[DFT (PBEsol)] ordered Cd0.5Zn0.5Se (P3m1), -0.5% biaxial strain in the (0001) plane (remark: without LO-TO splitting): highest-frequency Γ mode without LO–TO splitting = 211 cm⁻¹
[MACE-MPA-0 (machine-learned potential)] Ti4Ir5Ni (P4/mmm) (remark: without LO-TO splitting): highest-frequency Γ mode without LO–TO splitting = 297 cm⁻¹
[PET-MAD-S 1.6+D3(BJ) (machine-learned potential)] perovskite CsCdF3, +2% uniaxial strain along [110] (remark: without LO-TO splitting): highest-frequency Γ mode without LO–TO splitting = 399 cm⁻¹
[MACE-MPA-0 (machine-learned potential)] ZrSiC2 (P63mc) (remark: without LO-TO splitting): highest-frequency Γ mode without LO–TO splitting = 659 cm⁻¹
[DFT (PBE)] wurtzite CdSe (remark: without LO-TO splitting): highest-frequency Γ mode without LO–TO splitting = 175 cm⁻¹
[DFT (LDA)] Ga2BAs3 (Imm2) (remark: without LO-TO splitting): highest-frequency Γ mode without LO–TO splitting = 617 cm⁻¹
[r2SCAN+rVV10] ordered LiCl0.8Br0.2 (I4/mmm) (remark: without LO-TO splitting): highest-frequency Γ mode without LO–TO splitting = 376 cm⁻¹; vs measured: LiCl0.8Br0.2 (alloy, Fm-3m): highest zone-centre phonon = 189 cm⁻¹ (film, 295 K, far-infrared transmission minimum)
[MACE-MPA-0 (machine-learned potential)] LiPtAgGa (F-43m) (remark: without LO-TO splitting): highest-frequency Γ mode without LO–TO splitting = 317 cm⁻¹
[PBE+D3(BJ)] tetradymite-type Sb2SeTe2, -2% biaxial strain in the (0001) plane (remark: without LO-TO splitting): highest-frequency Γ mode without LO–TO splitting = 187 cm⁻¹; vs measured: unstrained Sb2SeTe2 (rhombohedral tetradymite-type, R-3m): highest zone-centre phonon = 168 cm⁻¹ (300 K, polarised micro-Raman)
[DFT (LDA)] Mg3P (Pm-3m) (remark: without LO-TO splitting): highest-frequency Γ mode without LO–TO splitting = 305 cm⁻¹
[GFN1-xTB (tight binding)] ordered InP0.2As0.8 (I-4), +2% biaxial strain in the (001) plane (remark: without LO-TO splitting): highest-frequency Γ mode without LO–TO splitting = 321 cm⁻¹
[DFT (PBE)] BaLaGaO4 (I4mm), +3% uniaxial strain along [001] (remark: without LO-TO splitting): highest-frequency Γ mode without LO–TO splitting = 563 cm⁻¹